Cs3Bi2I6Br3 (P-3m1): theory against experiment

### Band gap
| source | value | notes |
|---|---|---|
| HSE06 | 2.52 eV | calculated |
| r2SCAN+rVV10 | 2.17 eV | calculated |
| measured | 2.05 eV | optical gap, powder, diffuse reflectance |
| measured | 2.04 eV | P-3m |